[r²SCAN] Cs₂NaBi (P6₃/mmc) (remark: doubtful): hole mass (harmonic mean over directions) = 0.823 m_e
[PBEsol] Ca₂Sc₃O₆ (C2/m): volume = 12.6 Å³/atom
[r²SCAN] Cs2AuBi (Cmcm), +3% biaxial strain in the (100) plane: mean electron effective mass = 0.23 m_e
[vdW-DF3-opt2] NbO₂ (niobium(IV) oxide) (C2/m): volume = 13.5 Å³/atom; vs lab value: NbO2 (I41/a): volume = 11.72 Å³/atom (diffraction)
[PBEsol] TiAu (Pm-3m), on the lattice of WAu (remark: doubtful): net magnetic moment = 0.42 μB/atom
[PBEsol] Nb₂Co₃NiSi₄ (P4̄m2): density = 7.074 g/cm³, mean distance to the nearest neighbour = 2.322 Å, lattice constant a = 3.576 Å, lattice constant c = 9.798 Å, mean distance from the Nb site to its 16 nearest neighbours = 2.905 Å
[MACE-MPA-0 (machine-learned potential)] HfTiMo₂O₁₀ (P1̄) (remark: without LO-TO splitting): highest zone-center phonon frequency = 915 cm-1
[PBEsol] Co₂Si (dicobalt silicide) (P6̄2m): reflectance at 589 nm = 53.57 %, refractive index at 589 nm = 2.529, extinction coefficient at 589 nm = 3.055, refractive index at 193 nm = 2.218, extinction coefficient at 193 nm = 2.166